{"formula": "CsIrTe2", "sg": "P63/mmc, hexagonal", "xc": "DFT (PBEsol)", "remark": "without LO-TO splitting", "highest zone-center phonon [cm-1]": 177}
{"formula": "LaCuO2", "sg": "P63/mmc, hexagonal", "experimental value": "LaCuO2 (3-layer polytype, R-3m): highest zone-centre phonon = 652 cm⁻¹ (powder, Raman)", "xc": "r2SCAN meta-GGA", "remark": "without LO-TO splitting", "highest zone-center phonon [cm-1]": 714}
{"formula": "Zr6CN5", "sg": "P-31m, trigonal", "xc": "PET-MAD-S 1.6 (machine-learned potential)", "remark": "without LO-TO splitting", "highest zone-center phonon [cm-1]": 652}
{"formula": "Rh2ZnAl", "sg": "Fm-3m, cubic", "case": "+2% [001] uniaxial strain", "xc": "MACE-MPA-0 (machine-learned potential)", "remark": "without LO-TO splitting", "highest zone-center phonon [cm-1]": 276}